AlGa₂P₃ in I4̄m2, ε_biax = -0.75% in the (001) plane by r²SCAN -> out-of-plane strain ε⊥ for the (001) orientation 0.686 %
Mn₃Te₄Zn in R3m by GGA-PBEsol (remark: not the ground state) -> formation enthalpy 0.02 eV atom⁻¹
L12 Fe₃Pt, ε_biax = +3% in the (111) plane by MEAM (force field) -> E(ε) − E(0) 21.60 meV/atom, ⟨σ∥⟩ (tension positive) 8.513 GPa
CHfNV in I4̄m2 by HSE -> formation enthalpy -1.00 eV atom⁻¹
YVIr2Al in I-4m2 by AM05 -> volume per atom 17.5 Å3/atom
GaAl4P2As3 in I-4m2, +1.5% uniaxial strain along [110], other dimensions held by HSE -> calculated Eg^dir 2.210 eV
Mg₃Y in Pm3̄m by HSE12 -> calculated VBM–CBM gap 0.00 eV
Rb2ZrCl4Br2 in I4/mmm by GGA-PBEsol -> volume per atom 30.4 Å3/atom
Br₄In₃K in Cmmm by r²SCAN (remark: without LO-TO splitting) -> top zone-centre optical mode 120 cm⁻¹
O₄SiTi in I4̄ by HSE -> calculated Eg^dir 6.163 eV
Ba2ZnO3 in Immm by rigid-ion Morse (force field) -> volume per atom 16.6 Å3/atom [lab value: Ba2ZnO3 (C2/c): volume = 17.36 Å³/atom (diffraction)]
O₃SrTi in R3̄ by HSE06+BSE -> binding energy of the first direct exciton 1.046 eV, photon energy of the first optically allowed exciton resonance 4.426 eV, RI at 589 nm (incl. excitons) 2.182 [lab value: O3SrTi (cubic perovskite, Pm-3m): refractive index = 2.38 (at 633 nm, 298 K)]